DFT results

Within HSE06, the (1 0 0) face of Ca2Pd2Sr (space group P4/mbm) (7.9 Å thick film) (remark: doubtful: it includes the strain energy of another functional's geometry) is found to have a surface energy of 0.5 J/m².
Within mBEEF, Cs3RbBr4F4 (space group Amm2) (remark: doubtful: it includes the strain energy of another functional's geometry) is found to have a formation energy of -2.0 eV per atom.
Within TM, the (0 0 1) face of CoNbSi (space group P4/nmm) (12.3 Å thick film) is found to have a density of states within about 0.2 eV of the Fermi level of 0.540 states/eV per atom.
In the lab, RhY (Pm-3m) shows a volume of 19.77 Å³/atom (diffraction). B2 RhY was studied in r2SCAN, where its volume equals 20 Å³ per atom.
Within LDA, As3Ba4In4P (space group Pm) is found to have a density of states within about 0.4 eV of the Fermi level of 0.218 states/eV per atom.
A Ga_Sb center (site 2 of 3) in hexagonal Sb2Te (space group P-3m1) (1 out of 24) was studied in r²SCAN+D3(BJ), where its lattice constant a equals 4.274 Å, its lattice constant c equals 17.70 Å, its mean distance from the doped site to its 6 nearest neighbours equals 2.997 Å and its change in volume per atom equals -1.621 %.
Within r²SCAN+rVV10, a Pt_Ir center (site 1 of 4) in HfIr9Sc2 (space group P4/mmm) (1 out of 18) is found to have a substitution energy of -0.4 eV.
Within MACE-MPA-0 (machine-learned potential), Fe7Ni6Pt (space group P4/mmm) is found to have a formation energy of -0.1 eV per atom.